Simulation summary

1. Bi2STeF2 [P3m1]: DD-RSH-CAM calculated smallest direct gap 2.162 eV
2. 2H-gallium phosphide, +3% biaxial strain in the (11-20) plane, other dimensions held: B3LYP calculated smallest direct gap 2.327 eV [measured: GaP (P63mc): band gap = 2.19 eV (nanostructure, film, 10 K, photoluminescence excitation)]
3. Cd6S2Se3Te [P3m1]: r2SCAN+rVV10 calculated smallest direct gap 0.359 eV
4. ordered ZnS0.25Se0.5Te0.25 [I-42m]: HISS calculated smallest direct gap 2.830 eV